magnesite (MgCO3) (space group R-3c) by optB88-vdW => atomic volume 9.4 A^3/atom; vs measured: volume 9.29 Å³/atom (diffraction)
GdFeO3-type ZrBaS3 by r2SCAN+D4 => atomic volume 24.9 A^3/atom
cubic SnMg2 by vdW-DF-cx => bulk modulus K 43 GPa; vs measured: bulk modulus 41.3 GPa (Voigt average from measured stiffnesses)
LaTe3 (space group #63) by rev-vdW-DF2 => longitudinal acoustic velocity (vL) 3.25 km/s, transverse sound velocity 1.83 km/s, Debye characteristic temperature 182 K; vs measured: Debye temperature 180.4 K (single crystal, calorimetric, relaxation calorimetry)
TiMn2 (space group P63/mmc) by HSE06 hybrid DFT => spin moment of titanium 1.09 Bohr magnetons, spin moment of manganese 4.00 Bohr magnetons
KIO4 (space group I41/a) by revPBE+D3 => static dielectric constant 6.0; vs measured: static permittivity 5.09 (scheelite structure, polycrystal, 298 K)
NaFeO2 (space group Pna21) by RPBE => atomic volume 14.4 A^3/atom; vs measured: volume 13.60 Å³/atom (diffraction)
MgCu2SiS4 (space group #31) by r2SCANh => enthalpy of formation -0.89 eV per atom
BiAgP2Se6 (space group #148) by MS2 => calculated lowest direct bandgap 1.91 eV; vs measured: smallest direct gap 1.67 eV (at 20 K, by thermoreflectance, on a thin flake)
half-Heusler CoZrSb by PBE+D3 => modulus of elasticity in shear (isotropic) 85.8 GPa, E_iso 216 GPa, orientation-averaged Poisson's ratio 0.257, elastic constant C11 292 GPa, elastic constant C12 75.6 GPa, elastic constant C13 75.6 GPa; vs measured: Young's modulus 207 GPa (half-Heusler, polycrystal, spark plasma sintered, PEM)
ZnHoCsTe3 (space group #63) by rev-vdW-DF2 (remark: 4f levels left out) => calculated lowest direct bandgap 1.28 eV; vs measured: band gap 2.12 eV (orthorhombic, approximate)
ZrCuRbSe3 (space group #63), based on the r²SCAN-rVV10 crystal structure by PBE0 => calculated lowest direct bandgap 1.64 eV; vs measured: band gap 0.95 eV (diffuse reflectance)
delafossite GaCuO2 (space group #166) by HSE06 hybrid DFT (remark: the highest polar mode's) => frequency of the q = 0 transverse optical mode 624 cm⁻¹
wolframite TaInO4 (space group #13), geometry optimized with r2SCAN by G0W0@HSE06 => calculated lowest direct bandgap 6.33 eV
TbRbSe2 (space group #166) by DFT (PBEsol) => atomic volume 29.8 A^3/atom; vs measured: volume 30.37 Å³/atom (153 K, diffraction)
Zr3Al (space group Pm-3m) by r2SCANh => elastic constant C33 163 GPa, elastic constant C44 80.4 GPa, elastic constant C66 80.4 GPa
ScSI (space group #59) by HSE06 hybrid DFT => atomic volume 32.8 A^3/atom
Na2IrO3 (space group C2/m) by optB88-vdW => total magnetic moment per atom 0.17 μB per atom
Cr2CoO4 spinel by HSEsol => enthalpy of formation -2.24 eV per atom; vs measured: formation enthalpy -1438 kJ/mol (298 K)
In3Ce (space group #221) by revPBE => enthalpy of formation -0.41 eV per atom; vs measured: formation enthalpy -0.5191 eV/atom (AuCu3 type, 298 K, DTA)
PdI2O6 (space group #61), based on the r²SCAN-rVV10 crystal structure by G0W0@r2SCAN => calculated lowest direct bandgap 2.91 eV
rock-salt TmTe (space group #225), 4f electrons not frozen in the core, structure relaxed with r2SCAN+U by LC-ωPBE => calculated electronic band gap 5.00 eV; vs measured: band gap 0.35 eV
D022 Ni3V (space group #139) by DFT (PBEsol) => atomic volume 10.8 A^3/atom; vs measured: volume 11.14 Å³/atom (diffraction)
CsDyCdSe3 (space group Cmcm) by RPBE => enthalpy of formation -1.33 eV per atom